Computed values

Formula; Space group; Case; measured; Theory; Remark; εs
alpha-quartz silica; -; +3% (0001) biaxial strain, out-of-plane dimension fixed; unstrained SiO2 (quartz, P3121): static permittivity 4.52; PBEsol+D3(BJ)-ATM; -; 4.6
Mg₂Zn₂SSe₃; P3m1, #156; -; -; PBEsol; -; 8.5
ordered Hf₀.₅Ti₀.₅O₂; I4̄m2, #119; at a pressure of 15 GPa; Hf0.5Ti0.5O2 (phase not stated) at ambient pressure: static permittivity 34.6 (ceramic, furnace-cooled (low) form); PBE; -; 204.2
rutile germanium dioxide; -; -; static permittivity 14.5 (single crystal, in the basal plane, infrared reflectance); PBEsol; -; 13.9
GeSi2N4; Imma; +1.12% shear strain between [010] and [001]; -; PBEsol; -; 14.1
Ba₂S₃; I4₁md, #109; -; -; PBEsol; -; 14.3
YSc2InN4; I4/mmm; -; -; r²SCAN+D3(BJ); doubtful; 87.3
InPS₄; I4̄, #82; -; -; PBEsol; -; 9.6